DFT results

crystal	symmetry	experiment	theory	remark	result
C1 Ti1 Zr1	No. 12	-	r2SCAN	-	volume 15.2 A^3/atom
Cd1 Cl6 Rb4	No. 167	volume 31.61 Å³/atom (diffraction)	r2SCAN	-	volume 32.0 A^3/atom
Nd3Rh3Si	C2/m	-	isotropic Eliashberg theory in r2SCAN	-	T<sub>c</sub> obtained from the isotropic Eliashberg equations with the r²SCAN functional 0.3 K
Co2Si-type Sr<sub>2</sub>Ge	-	-	Boltzmann equation in r2SCAN	-	off-diagonal fraction κ<sub>OD</sub>/κ<sub>L</sub> at room temperature (BTE, r2SCAN) 16.00 %; highest-to-lowest directional ratio of lattice thermal conductivity κ<sub>l</sub> at room temperature obtained by solving the BTE with r2SCAN force constants 1.08; lattice contribution to the thermal conductivity along the least conducting axis at room temperature, calculated by solving the BTE with the r²SCAN functional 1.17 W/mK; mean phonon Γ/ω at room temperature (r2SCAN BTE) 2.60 %; isotropic average of the lattice thermal conductivity tensor at room temperature (Boltzmann transport, r2SCAN meta-GGA) 1.22 W/mK
N3 Si1 Ti4	No. 194	-	r2SCAN, for the best-conducting or the mean polarisation	above a zero of ε1 at 3.34 eV that is too damped to count	lowest plasmon energy for the electric field along the most conductive direction or averaged over directions 14.13 eV
B1 Ir1 Ni1	No. 43	-	r2SCAN	-	bulk elastic modulus 235 GPa
Ca1 Na1 O6 Ta1 Ti1	No. 7	-	r2SCAN+rVV10	-	theoretical density 5.69 g/cm³; energy above the lowest-energy combination of other phases 12 meV per atom; cohesive energy per atom 6.58 eV per atom
Ba2 N3 V1	No. 64	-	HSE06	-	n-type Fermi surface complexity factor N<sub>v</sub>*K* from HSE06 1.6; HSE06 electron effective mass along the lightest direction 0.32 m0; maximum eigenvalue of the electron effective mass tensor at the HSE06 level 2.64 m0; smallest HSE06 direct gap between the first and second conduction bands near the band edge 0.10 eV; assured n-type complexity factor calculated with the HSE06 hybrid functional 1.6; assured electron DOS mass m<sub>de</sub> calculated with the HSE06 hybrid functional 0.95 m0
Al1 Ca3 Ni3	No. 63	-	r2SCAN	-	volume 20.1 A^3/atom
Ag4 Ga1	No. 87	-	r2SCAN	-	bulk elastic modulus 98 GPa
Al3 Fe4	No. 139	-	r2SCAN	-	G 74 GPa; modulus of elasticity 190 GPa
Zr4Cd2O	C2/m	-	isotropic Eliashberg theory in r2SCAN	-	isotropic Migdal–Eliashberg critical temperature 2.6 K